First-principles data

Formula	Space group	Case	Theory	Energy of formation [eV/atom]	lab value
NaNbO3	Cmcm	-	DFT (r2SCAN)	-2.67	NaNbO3 (orthorhombic perovskite, Pbcm): formation enthalpy -1299 kJ/mol, or -2.692 eV/atom (powder, 298 K, oxide melt solution calorimetry with thermochemical cycle)
TiCo3S5	P-3m1	NSP calculation	r2SCAN+rVV10	-0.81	-
Y8C3N	R-3m	-	r2SCAN+rVV10	-0.65	-
Ba2Sb2Te5	Pnma	-	DFT (r2SCAN)	-0.96	-